Simulation summary

Compound & Symmetry & System & Functional & Remark & Average volume per atom [Å³/atom] & lab value \\
\hline
tungstia & #14 & - & DFT (r2SCAN) & - & 13 & WO3 (P4/nmm): volume = 13.83 Å³/atom (diffraction) \\
Mo$_{x}$Nb$_{1-x}$Se$_{2}$ (x = 0.75) & #194 & random-alloy phase & r2SCAN+rVV10 & - & 21 & - \\
AgAl(Te$_{1-x}$S$_{x}$)$_{2}$ (x = 0.75) & #122 & random-alloy phase & r2SCAN+rVV10 & - & 23 & - \\
Se$_{x}$Fe$_{1-x}$O$_{2}$ (x = 0.938) & #135 & random-alloy phase & r2SCAN+rVV10 & The cell didn't keep the structure that is given, since its atoms moved up to 1.2 Å from their sites and it was strained by 5%, so its values are those of a distorted form & 14 & - \\
Sn$_{3}$Te$_{4}$ (tin telluride) & #166 & - & r2SCAN+rVV10 & - & 32 & - \\
Zn$_{4}$B$_{6}$O$_{13}$ & #217 & - & DFT (r2SCAN) & - & 9 & volume = 9.08 Å³/atom (260 K, diffraction) \\
Sc$_{x}$Zr$_{1-x}$Ir$_{3}$B$_{4}$ (x = 0.25) & #176 & random-alloy phase & DFT (r2SCAN) & - & 11 & - \\
Pb$_{x}$Zn$_{1-x}$S (x = 0.636) & #225 & random-alloy phase & r2SCAN+rVV10 & The cell didn't keep the structure that is given, since its atoms moved up to 1.4 Å from their sites, so its values are those of a distorted form & 24 & - \\